According to rev-vdW-DF2, Ag2 Cl6 Re1 (R-3, rhombohedral) has a calculated largest gap near EF of 1.178 eV and a calculated HOMO-LUMO gap of 0.501 eV.
When bulk Ga1 In1 S3 (P61) is measured, the band gap is 2.73 eV (imaging spectroscopic ellipsometry). According to PBEsol+D3(BJ), a (11-20)-oriented surface of Ga1 In1 S3 (R3c, rhombohedral) (slab thickness = 6.4 Å) has a calculated minimum direct band gap of 1.181 eV.
According to DFT (PBEsol), a (10-11)-oriented surface of ilmenite (TiFeO3) (slab thickness = 8.3 Å) has a magnetic moment of 0.8 μB per atom.
According to PW91, a (001)-oriented surface of osmium dioxide (P42/mnm, tetragonal) (slab thickness = 11.2 Å) has a vacuum work function of 3.9 eV.
At the DFT-LDA level, a (11-20)-oriented surface of wurtzite zinc telluride (slab thickness = 8.5 Å) shows an average nearest-neighbor distance of 2.554 Å, a z_max − z_min of the slab's atomic positions of 6.723 Å and a minimum nearest-neighbour distance of 2.534 Å.
At the DFT (PBE) level, a B substitutional on C in 2H-silicon carbide (P63mc, hexagonal) (+1.5% biaxial strain in the (0001) plane, 1/18 doping) shows a lattice constant a of 3.136 Å, a cell parameter along the c axis of 5.107 Å, an average distance from the dopant site to its 4 nearest neighbors of 1.961 Å and a volumetric strain based on volume per atom of 0.713 %.
At the DFT (PBEsol) level, the (110) surface of Ge (Ia-3) (4.9 Å film, hydrogen-capped) shows an ionisation energy of 4.8 eV.
At the DFT-LDA level, Bi2 Fe1 O6 Sc1 (R3, rhombohedral) (remark: not the ground state) shows a calculated Eg of 1.0 eV.
At the DFT-LDA level, Al1 Hf1 Pd1 (F-43m, cubic) shows a DOS near EF (about ±0.2 eV) of 1.825 states/eV per atom and an average Fermi velocity of 1.451 10⁵ m/s.
According to DFT (PBE), Li2 Si3 Zn1 (P3m1, trigonal) has a lattice constant a of 4.072 Å, a cell parameter along the c axis of 6.573 Å, a mass density of 2.877 g/cc, an average nearest-neighbor distance of 2.504 Å and a minimum nearest-neighbour distance of 2.441 Å.
In the lab, SnO (P4/nmm) shows a band gap of 0.7 eV (indirect, optical absorption). At the PBEsol0 level, stannous oxide (Pmn21, orthorhombic) shows a calculated largest gap near EF of 2.665 eV and a calculated HOMO-LUMO gap of 2.665 eV.
According to r2SCAN meta-GGA, a neutral C vacancy in C1 Hg1 O1 Sn1 (R3m, rhombohedral) (64-atom cell, chemical potentials of the pure elements) has a formation energy of 0.3 eV.